First-principles data

Q: What does HSE06 hybrid DFT give for the (100) surface of ordered PbSe0.5Te0.5 in I4_1/amd (film 9.4 angstroms in thickness)?
A: The calculated band-gap energy is 1.04 eV.
In the lab, bulk PbSe0.5Te0.5 (alloy, Fm-3m) shows a band gap of 0.3 eV (300 K, optical gap).

Task: estimate the HSE06 hybrid DFT result for the (11-20) surface of Cs2PbF6 in P-3m1 (12.8 Å film).
Answer: surface energy per unit area 0.22 J/m²